{"compound": "LaMn₂SiGeC", "space_group": "P4mm", "method": "HISS", "volume [Å³ per atom]": 16.6}
{"compound": "AgAuSn", "space_group": "F-43m", "method": "AM05", "volume [Å³ per atom]": 21.7}
{"compound": "RuIn₃", "space_group": "P4₂/mnm", "system": "-0.8% uniaxial strain along [100]", "method": "HSE06", "volume [Å³ per atom]": 22.2}
{"compound": "B35 iron germanide", "experiment": "FeGe (P213): volume 12.89 Å³/atom (diffraction)", "method": "LDA", "volume [Å³ per atom]": 13.5}
{"compound": "scandium iodide (ScI₃)", "space_group": "Cmcm", "method": "r²SCAN+D3(BJ)", "volume [Å³ per atom]": 37.5}
{"compound": "C₅H₁₃O₃P", "space_group": "P2₁/c", "system": "at 2 GPa", "experiment": "C5H13O3P (P21/c) at ambient pressure: volume 8.98 Å³/atom (100 K, diffraction)", "method": "rVV10", "volume [Å³ per atom]": 7.8}
{"compound": "CaPdF₅", "space_group": "Immm", "method": "SevenNet-0 (machine-learned potential)", "remark": "doubtful: it relaxed to a cell whose proportions differ from the given one's by over 8%", "volume [Å³ per atom]": 16.4}
{"compound": "Ru3CuGa4", "space_group": "R-3m", "system": "at 12 GPa", "method": "MACE-MPA-0 (machine-learned potential)", "volume [Å³ per atom]": 13.1}
{"compound": "Ba₂MgAgAl₄", "space_group": "C2/m", "system": "+1.6% uniaxial strain along [010]", "method": "HSE06", "volume [Å³ per atom]": 28.8}
{"compound": "Co3Au2AgPb2", "space_group": "Amm2", "method": "r²SCAN", "volume [Å³ per atom]": 18.7}
{"compound": "Cu₃AsS₄", "space_group": "P4̄3m", "system": "+2% biaxial strain in the (111) plane", "experiment": "unstrained Cu3AsS4 (Pmn21): volume 18.27 Å³/atom (diffraction)", "method": "PET-MAD-S 1.6 (machine-learned potential)", "volume [Å³ per atom]": 18.7}
{"compound": "FePd₃Ag", "space_group": "Cmcm", "method": "EAM (force field)", "volume [Å³ per atom]": 14.6}
{"compound": "Ba2GeO4", "space_group": "I4/mmm", "method": "GGA-PBEsol", "volume [Å³ per atom]": 14.8}
{"compound": "In₂GeF₄", "space_group": "I4/mmm", "method": "r²SCAN+rVV10", "volume [Å³ per atom]": 16.5}
{"compound": "V₆ReMn", "space_group": "Cmmm", "method": "GGA-PBEsol", "volume [Å³ per atom]": 12.7}
{"compound": "VCo3", "space_group": "P63/mmc", "system": "-1% biaxial strain in the (10-10) plane", "experiment": "unstrained VCo3 (P6/mmm): volume 11.21 Å³/atom (diffraction)", "method": "MEAM (force field)", "volume [Å³ per atom]": 11.1}
{"compound": "CsFe2As2", "space_group": "I4/mmm", "method": "GGA-PBEsol", "volume [Å³ per atom]": 20.8}
{"compound": "CrPtPdNi", "space_group": "P2/m", "method": "r²SCAN", "remark": "not the ground state", "volume [Å³ per atom]": 13.9}
{"compound": "ordered Cd₀.₆₂₅Mg₀.₃₇₅Se₀.₇₅Te₀.₂₅", "space_group": "R3m", "method": "PET-MAD-S 1.6 (machine-learned potential)", "volume [Å³ per atom]": 29.4}
{"compound": "C₁₄H₁₄N₄O₆", "space_group": "P1̄", "experiment": "volume 9.09 Å³/atom (100 K, diffraction)", "method": "PET-OMat-S+D3(BJ) (machine-learned potential)", "volume [Å³ per atom]": 8.8}
{"compound": "C₁₀H₁₆N₂O₂", "space_group": "P1̄", "experiment": "volume 8.25 Å³/atom (150 K, diffraction)", "method": "rVV10", "volume [Å³ per atom]": 8.1}
{"compound": "GaAlO₃", "space_group": "R3m", "method": "SCAN", "volume [Å³ per atom]": 9.5}
{"compound": "NbRuIrCu", "space_group": "Pmmm", "system": "+2.4% biaxial strain in the (001) plane", "method": "r²SCAN", "volume [Å³ per atom]": 14.5}
{"compound": "RuAl₃", "space_group": "P6₃/mmc", "method": "HSE06", "volume [Å³ per atom]": 15.1}